First-principles data

crystal  symmetry  method  result  experimental value
CsAlS2  R-3m, No. 166  r2SCAN0  computed energy band gap 3.9 eV  -
B3N2P  Fmm2, No. 42  HSE06+D3(BJ)  computed energy band gap 1.2 eV  -
TlSbSe2  R-3m, No. 166  PET-OMat-S (machine-learned potential)  volume per atom 29 Å3/atom  TlSbSe2 (Cmmm): volume 28.21 Å³/atom (diffraction)
AuBr3  R-3m  GGA-PBEsol  electronic DOS in a window of about ±0.2 eV centered on the Fermi energy 0.453 states/eV per atom; Fermi velocity averaged over the Fermi surface 2.446 10⁵ m/s  -